{"formula": "KVI3", "sg": "P63/mmc", "xc": "DFT (PBE)", "volume [Å³/atom]": 38}
{"formula": "Be₆Ni₂₁Nb₂", "sg": "Fm3̄m", "xc": "DFT (r2SCAN)", "volume [Å³/atom]": 10}
{"formula": "In₄PtCa", "sg": "Cmcm", "xc": "DFT (PBE)", "volume [Å³/atom]": 24}
{"formula": "LiBaLaWO6", "sg": "P21", "xc": "hybrid DFT (HSE06)", "volume [Å³/atom]": 13}
{"formula": "matlockite (PbClF)", "sg": "P4/nmm", "lab value": "volume 20.32 Å³/atom (diffraction)", "xc": "HSE06+D3", "volume [Å³/atom]": 20}
{"formula": "CrRb₂I₄", "sg": "P2₁/c", "xc": "r2SCAN+rVV10", "volume [Å³/atom]": 42}
{"formula": "Zn₂(OH)₄·3H₂O", "sg": "C2", "xc": "r2SCAN+rVV10", "volume [Å³/atom]": 8}
{"formula": "GdRb₃O₃", "sg": "Cmce", "xc": "DFT (r2SCAN)", "volume [Å³/atom]": 23}
{"formula": "Tl2O", "sg": "R-3m", "lab value": "volume 22.51 Å³/atom (diffraction)", "xc": "DFT (PBEsol)", "volume [Å³/atom]": 22}
{"formula": "BeC₃N₂", "sg": "P2₁", "xc": "DFT (r2SCAN)", "volume [Å³/atom]": 8}
{"formula": "RbKCN2", "sg": "P-3m1", "xc": "DFT (r2SCAN)", "volume [Å³/atom]": 24}
{"formula": "Na2MnSe2", "sg": "Ibam", "xc": "r2SCAN+rVV10", "volume [Å³/atom]": 24}